DFT results

* rock-salt CdO, at 4 GPa: r²SCAN volume per atom 12.9 Å³ per atom; vs expt.: CdO (Fm-3m) at ambient pressure: volume = 12.95 Å³/atom (diffraction)
* LaYAl2O6 (#155): PBEsol volume per atom 10.5 Å³ per atom